Computed values

Ti2SiC (P-6m2) by rev-vdW-DF2 → mean density of states in a window of roughly ±0.2 eV centred on E<sub>F</sub> 0.367 states/eV per atom, Fermi-surface average of v<sub>F</sub> 4.133 10⁵ m/s
orthorhombic TiCoNi<sub>2</sub>Al<sub>2</sub> (Amm2, No. 38), uniaxially strained by +0.8% along [010] by LDA → mean density of states in a window of roughly ±0.2 eV centred on E<sub>F</sub> 0.655 states/eV per atom
bcc Ta by PBEsol → mean density of states in a window of roughly ±0.2 eV centred on E<sub>F</sub> 1.329 states/eV per atom, Fermi-surface average of v<sub>F</sub> 6.071 10⁵ m/s
rhombohedral HfZr<sub>4</sub>C<sub>2</sub>N<sub>3</sub> (R-3m, No. 166), uniaxially strained by +3.6% along [0001], zero transverse strain by r2SCAN+rVV10 → mean density of states in a window of roughly ±0.2 eV centred on E<sub>F</sub> 0.254 states/eV per atom
Pt2HgCoO4 (P2/m) by PBE+rVV10L (remark: doubtful) → mean density of states in a window of roughly ±0.2 eV centred on E<sub>F</sub> 0.599 states/eV per atom
orthorhombic Pb<sub>2</sub>FeTaO<sub>6</sub> (Pmm2, No. 25), (010) biaxial strain, ε = +2% by PBE (remark: not the ground state) → mean density of states in a window of roughly ±0.2 eV centred on E<sub>F</sub> 0.175 states/eV per atom, spin polarization P close to the Fermi level -47.23 %, highest spin moment of any atom 3.725 Bohr magnetons, energy difference ΔE with respect to the unstrained lattice 4.854 meV per atom, mean in-plane stress σ<sub>∥</sub> (positive = tensile) 3.132 GPa [observed: unstrained Pb2FeTaO6 (alloy, R3m): ordered moment 3.08 μB (for Fe, 10 K, neutron powder diffraction)]
Hf4TiCN4 (R3m), -4.5% biaxial strain in the (0001) plane by PBEsol → mean density of states in a window of roughly ±0.2 eV centred on E<sub>F</sub> 0.276 states/eV per atom, energy difference ΔE with respect to the unstrained lattice 78.59 meV per atom, mean in-plane stress σ<sub>∥</sub> (positive = tensile) -26.66 GPa
tetragonal Hf<sub>2</sub>HgN<sub>2</sub> (P4mm, No. 99), lattice parameters set to Ti<sub>2</sub>HgN<sub>2</sub> values by PBE → mean density of states in a window of roughly ±0.2 eV centred on E<sub>F</sub> 0.306 states/eV per atom
hexagonal SiC (P-6m2, No. 187) by rVV10 → mean density of states in a window of roughly ±0.2 eV centred on E<sub>F</sub> 0.089 states/eV per atom
monoclinic W<sub>2</sub>GeSi<sub>3</sub> (Cm, No. 8), uniaxially strained by +1% along [001] by r2SCAN+rVV10 → mean density of states in a window of roughly ±0.2 eV centred on E<sub>F</sub> 0.083 states/eV per atom
NiAs-type CrSb, NM calculation by PW91 → mean density of states in a window of roughly ±0.2 eV centred on E<sub>F</sub> 1.117 states/eV per atom
cubic TiW (Pm-3m, No. 221), +1% biaxial (001) strain at constant perpendicular cell length by PW91 → mean density of states in a window of roughly ±0.2 eV centred on E<sub>F</sub> 1.738 states/eV per atom, Fermi-surface average of v<sub>F</sub> 4.310 10⁵ m/s, energy difference ΔE with respect to the unstrained lattice 4.219 meV per atom, mean in-plane stress σ<sub>∥</sub> (positive = tensile) 3.851 GPa
PtAl3 (R-3m), on the lattice of NiAl3 by PBE → mean density of states in a window of roughly ±0.2 eV centred on E<sub>F</sub> 0.312 states/eV per atom, Fermi-surface average of v<sub>F</sub> 7.575 10⁵ m/s
tetragonal Sb<sub>2</sub>S<sub>2</sub>Te (I4/mmm, No. 139) by LDA (remark: doubtful) → mean density of states in a window of roughly ±0.2 eV centred on E<sub>F</sub> 0.154 states/eV per atom
hcp Ru (P63/mmc), at 7.5 GPa by LDA → mean density of states in a window of roughly ±0.2 eV centred on E<sub>F</sub> 0.760 states/eV per atom, Fermi-surface average of v<sub>F</sub> 6.858 10⁵ m/s
Co2Ni3Cu2 (Cm), -0.8% uniaxial strain along [001] by PBEsol → mean density of states in a window of roughly ±0.2 eV centred on E<sub>F</sub> 1.105 states/eV per atom, spin polarization P close to the Fermi level -68.00 %, highest spin moment of any atom 1.663 Bohr magnetons, energy difference ΔE with respect to the unstrained lattice 0.368 meV per atom, uniaxial stress (tension positive) -1.401 GPa